Calculated properties

Within DFT-HSE06, AuSb in Cmcm is found to have a theoretical band gap of 0.0 eV.
CdZnSn2As4 in I-4 (at 1.5 GPa) was studied in DFT-HSE06, where its theoretical smallest direct gap equals 0.572 eV.
Within vdW-DF3-opt2, TiMnRhPb in F-43m is found to have a lowest optical phonon at the zone centre (negative if imaginary) of 179.2 cm⁻¹.
monoclinic Ca<sub>2</sub>ZnO<sub>3</sub> in C2/m, monoclinic was studied in DFT-r2SCAN (remark: doubtful), where its hole mass (harmonic mean over directions) equals 1.634 m_e.
tetragonal AuLiCuPSe<sub>4</sub> in I-4, tetragonal (+0.5% uniaxial strain along [001]) was studied in PET-MAD-S 1.6 (machine-learned potential), where its volume equals 22 Å³/atom.
Within DFT-PBEsol, rhombohedral Sc<sub>2</sub>YAl<sub>2</sub>N<sub>5</sub> in R3m, rhombohedral is found to have an elastic constant C44 of 141.5 GPa, a Poisson's ratio (Hill average) of 0.229, a longitudinal speed of sound in a polycrystal of 9.186 km/s, a transverse speed of sound in a polycrystal of 5.444 km/s and an elastic Debye temperature of 816.3 K.
Within PET-OMAD-S (machine-learned potential), tetragonal CdZn<sub>2</sub>SeTe<sub>2</sub> in I-4m2, tetragonal is found to have a formation energy of -0.4 eV/atom.
rhombohedral NbAgCo<sub>3</sub>Ni in R3m, rhombohedral (-0.75% biaxial strain in the (0001) plane) was studied in MS0, where its density of states within about 0.2 eV of the Fermi level equals 0.551 states/eV per atom, its spin polarisation near the Fermi level equals 3.43 % and its largest spin moment on one atom equals 1.394 μB.
Within DFT (LDA), rhombohedral CaHgSe<sub>2</sub> in R-3m, rhombohedral (remark: doubtful: it includes the strain energy of another functional's geometry) is found to have a formation energy of -1.0 eV/atom.
Within AM05, hexagonal TiTe in P-6m2, hexagonal is found to have a density of states within about 0.2 eV of the Fermi level of 0.341 states/eV per atom and a mean Fermi velocity of 2.013 10⁵ m/s.
tetragonal Al<sub>3</sub>P<sub>2</sub>N in I-4m2, tetragonal was studied in WC, where its volume equals 16 Å³/atom.
Within TM, PdAuO2 in P2/m is found to have a volume of 14 Å³/atom.
Within DFT-PBEsol, orthorhombic GeO<sub>2</sub> in Pna2<sub>1</sub>, orthorhombic (+0.5% uniaxial strain along [100]) is found to have a volume of 16 Å³/atom. As measured, unstrained GeO2 (P42/mnm) has a volume of 9.26 Å³/atom (diffraction).
Within vdW-DF2, Sc2CuAl in P4/mmm is found to have a volume of 19 Å³/atom.
Within DFT-r2SCAN, tetragonal NiAg<sub>8</sub> in I4/mmm, tetragonal is found to have a lowest optical phonon at the zone centre (negative if imaginary) of 82.42 cm⁻¹.
rhombohedral Al<sub>3</sub>GaSb<sub>3</sub>P in R3m, rhombohedral was studied in DFT-HSE06, where its hole mass (harmonic mean over directions) equals 0.195 m_e and its energy of mixing from Ga4Sb3P and Al4Sb3P in the P-43m structure equals 2.034 meV/atom.
Hg2AlBiO6 in R3 was studied in DFT-r2SCAN, where its lowest optical phonon at the zone centre (negative if imaginary) equals 56.77 cm⁻¹.
Within DFT-HSE06, trigonal PbRuTeO<sub>6</sub> in P312, trigonal is found to have a theoretical band gap of 1.8 eV.
monoclinic NaLi<sub>3</sub>B<sub>2</sub>F<sub>10</sub> in C2/m, monoclinic (-0.5% biaxial strain in the (001) plane) was studied in GW (G0W0@HSE06), where its theoretical band gap equals 12.6 eV.
Within DFT-HSE06, orthorhombic CdZnS<sub>2</sub> in Pmn2<sub>1</sub>, orthorhombic is found to have a theoretical smallest direct gap of 2.509 eV.
trigonal Na<sub>2</sub>LiRhH<sub>6</sub> in P-3m1, trigonal (-0.8% biaxial strain in the (0001) plane) was studied in DFT-PBEsol, where its lowest optical phonon at the zone centre (negative if imaginary) equals 135.1 cm⁻¹.
triclinic WMoSe<sub>2</sub>S<sub>2</sub> in P1, triclinic was studied in HLE17 (remark: doubtful), where its electron effective mass equals 0.76 m_e.
Within DFT-PBEsol, tetragonal Ca<sub>2</sub>LaY in P4mm, tetragonal (remark: without LO-TO splitting) is found to have a highest zone-center phonon of 163 cm-1.
Sb4O2S2TeSe in Cm was studied in HSE06+D3(BJ), where its bulk modulus equals 35 GPa.